Simulation summary

formula	symmetry	system	functional	remark	result	measured
CdI2-type silicon disulfide	-	-	r²SCAN+D3(BJ)	doubtful: two programs disagree under rev-vdW-DF2	lattice contribution to the c-axis thermal conductivity at 300 K 2.720 W/(m·K)	-
ordered Rb0.5Cs2.5P	P3m1	-	PET-OMat-S (machine-learned potential)	-	arithmetic mean of the Voigt and Reuss shear moduli 2.55 GPa; isotropic Young's modulus in the Voigt–Reuss–Hill (VRH) scheme 7.05 GPa; elastic stiffness c11 12.55 GPa; elastic stiffness c12 10.98 GPa; elastic stiffness c13 4.36 GPa; elastic stiffness c33 25.49 GPa	-
CoIrNi2Cu8	I4/mmm	-	r2SCAN	-	ΔHf 0.06 eV per atom	-
SnRb2Cl2I4	C2/m	-	HSE06	doubtful	harmonic average of the effective mass of holes over crystal directions 0.909 mₑ	-
HgCdSeTe	Pm	-	sX-LDA	-	theoretical smallest direct gap 0.323 eV	-
CuPt-ordered InSb0.5As0.5	-	-	r2SCAN	-	theoretical VBM–CBM gap 0.00 eV	InSb0.5As0.5 (alloy, zinc blende, F-43m): band gap = 0.11 eV (film, 5 K, magneto-infrared transmission)
Al3Cu2	P-3m1	at the lattice parameters of Ru2Al3	optPBE-vdW	-	lowest q = 0 optical phonon frequency ν_opt (minus sign if imaginary) 94.07 cm⁻¹	-
Al7P6As	R3m	-	PET-MAD-S 1.6 (machine-learned potential)	-	bulk modulus K 78 GPa	-